With hybrid DFT (HSE06), we obtain for yavapaiite-type BaSn(PO₄)₂ a computed minimum direct band gap of 6.11 eV. Experimentally, it has an optical gap of 3.65 eV (UV absorption edge, UV-Vis absorption).

Calculations on ZrAl4C4 (P-3m1) with hybrid DFT (HSE06) yield a computed minimum direct band gap of 1.23 eV, a computed E_gap with SO coupling of 0.36 eV, a density of 3.88 g/cm³ and a signed distance to the hull of all other phases (positive above) of 23 meV/atom.

Calculations on Al2SnS4 (Pccn) with hybrid DFT (HSE06) yield a computed minimum direct band gap of 2.95 eV.

With hybrid DFT (HSE06), we obtain for cadmium zinc selenide (Cd₂ZnSe₃) (Cc, No. 9) a computed minimum direct band gap of 1.72 eV, a computed E_gap with SO coupling of 1.59 eV, a density of 5.43 g/cm³ and a signed distance to the hull of all other phases (positive above) of 5 meV/atom. Experimentally, Cd2ZnSe3 (alloy, P63mc) has a band gap of 1.99 eV (295 K, photoluminescence).

With hybrid DFT (HSE06), we obtain for Al1 Cu1 Ga1 Li1 S4 (P222₁, No. 17) a computed minimum direct band gap of 3.20 eV.

With r²SCAN+U, we obtain for Ho2Mn2O7 (Fd-3m) (remark: 4f levels left out) a computed minimum direct band gap of 1.80 eV.

With hybrid DFT (HSE06), we obtain for In4 S1 Se5 (C2/m, No. 12) a computed minimum direct band gap of 0.52 eV.

With hybrid DFT (HSE06), we obtain for rubidium yttrium selenide (RbYSe₂) (R3̄m, No. 166) a computed minimum direct band gap of 3.63 eV and a computed E_gap with SO coupling of 2.66 eV.

Calculations on lead(II) oxide (PbO) (Cmcm, No. 63) with HSE06+D3 yield a computed minimum direct band gap of 2.72 eV, a computed E_gap with SO coupling of 2.44 eV, a density of 8.57 g/cm³ and a signed distance to the hull of all other phases (positive above) of 49 meV/atom. Measurements on PbO (P4/nmm) find a smallest direct gap of 2.84 eV (300 K, optical absorption). Measurements on PbO (phase not stated) find a band gap of 2.8 eV and a density of 9.53 g/cm³ (specific gravity; yellow lead oxide, sold as litharge).

Calculations on Li6 O1 Te2 (Fm3̄m, No. 225) with DFT (r2SCAN) yield a computed minimum direct band gap of 1.99 eV.

With hybrid DFT (HSE06), we obtain for Pb4ScNb3O13 (R3m) a computed minimum direct band gap of 3.22 eV and a computed E_gap with SO coupling of 2.62 eV.

With DFT (r2SCAN), we obtain for layered perovskite strontium orthotitanate (non-spin-polarized) a computed minimum direct band gap of 2.59 eV.

With hybrid DFT (HSE06), we obtain for terbium magnesium aluminum telluride (TbMgAlTe₄) (Pnma, No. 62) (remark: 4f levels left out) a computed minimum direct band gap of 1.85 eV and a computed E_gap with SO coupling of 1.59 eV.

With hybrid DFT (HSE06), we obtain for La2MgO4 (I4/mmm) a computed minimum direct band gap of 4.44 eV, a density of 5.96 g/cm³ and a signed distance to the hull of all other phases (positive above) of 147 meV/atom.

With hybrid DFT (HSE06), we obtain for Ag8GeS6 (Pna21) a computed minimum direct band gap of 1.53 eV, a computed E_gap with SO coupling of 1.51 eV, a density of 6.05 g/cm³ and a signed distance to the hull of all other phases (positive above) of -17 meV/atom. Measurements on Ag8GeS6 (Pna21) find a band gap of 1.39 eV (single crystal, photocurrent quantum yield spectra), a band gap of 1.4 eV (single crystal) and a density of 6.15 g/cm³ (argyrodite, natural mineral, Freiberg).

With hybrid DFT (HSE06), we obtain for Sr4Zn3Si3O13 (P-43n) a computed minimum direct band gap of 4.85 eV.

With hybrid DFT (HSE06), we obtain for barium hydride iodide (BaHI) (P4/nmm, No. 129) a computed minimum direct band gap of 3.58 eV and a computed E_gap with SO coupling of 3.46 eV.

With hybrid DFT (HSE06), we obtain for chalcopyrite BeGeAs₂ a computed minimum direct band gap of 1.69 eV, a computed E_gap with SO coupling of 1.17 eV, a density of 4.87 g/cm³ and a signed distance to the hull of all other phases (positive above) of -63 meV/atom.

Calculations on InAlO3 (P63mc) with hybrid DFT (HSE06) yield a computed minimum direct band gap of 4.27 eV and a computed E_gap with SO coupling of 3.98 eV.

With hybrid DFT (HSE06), we obtain for potassium tetratitanate (K₂Ti₄O₉) (C2/m, No. 12) a computed minimum direct band gap of 4.89 eV. In the lab, it shows a band gap of 3.54 eV (optical absorption edge).

With r²SCAN+rVV10, we obtain for Sb1 Se1 Si1 (Pnna, No. 52) a computed minimum direct band gap of 2.02 eV.

With hybrid DFT (HSE06), we obtain for Cs2 O10 S3 (C2/c, No. 15) a computed minimum direct band gap of 7.22 eV.

Calculations on α-sodium molybdate with hybrid DFT (HSE06) yield a computed minimum direct band gap of 6.00 eV. Measurements on it find an optical gap of 4.57 eV (absorption edge from [F(R)hv]^2 plot, UV-Vis diffuse reflectance).

Calculations on cesium silver iodide (Cs₂AgI₃) (Pnma, No. 62) with hybrid DFT (HSE06) yield a computed minimum direct band gap of 3.83 eV.